inverse Heusler AlCoFe2 was studied in r²SCAN, where its calculated band-gap energy equals 0.0 eV.
When bulk VB (Cmcm) is measured, the band gap is 0 eV (metallic, no gap). Within MS-PBEl, a (110) slab of vanadium monoboride (I41/amd) (d_slab = 6.3 Å) is found to have a calculated band-gap energy of 0.0 eV.
Within HSE, a (100) slab of SrZnSb2 (strontium zinc antimonide) (I4/mmm) (d_slab = 8.7 Å) is found to have a calculated band-gap energy of 0.2 eV.
A (100) slab of ScFeC2 (scandium iron carbide) (P4/nmm) (d_slab = 9.9 Å) was studied in HSE, where its calculated band-gap energy equals 0.0 eV.
MnAl2Ge (manganese aluminum germanide) (Cmcm) was studied in GGA-PBEsol, where its calculated band-gap energy equals 0.0 eV.
Experiment gives FeLuO3 (Pnma) a band gap of 2.06 eV (orthorhombic perovskite, powder, UV-vis absorbance). o-FeLuO3 was studied in HSE12s, where its calculated band-gap energy equals 3.3 eV.
Mg2Hf2ZnCd3 (Fmmm) was studied in HSE, where its calculated band-gap energy equals 0.0 eV.
Within B1WC, SnCdAgCuSe4 (C2) is found to have a calculated band-gap energy of 0.5 eV.
A (11-20) slab of Nb2CN (P-6m2) (d_slab = 4.5 Å) was studied in GGA-PBEsol, where its calculated band-gap energy equals 0.0 eV.
Within HSE, CuAg3Bi2O6 (copper silver bismuth oxide) (Pc) is found to have a calculated band-gap energy of 2.0 eV.
Within HSE, a (010) slab of thallium(III) selenide (C2/c) (d_slab = 12.6 Å) is found to have a calculated band-gap energy of 1.3 eV.
Measurements on bulk LaCoGe3 (I4mm) find a band gap of 0 eV (a metal, no gap). A (100) slab of LaCoGe3 (lanthanum cobalt germanide) (I4mm) (d_slab = 8.6 Å) was studied in HSE03, where its calculated band-gap energy equals 0.0 eV.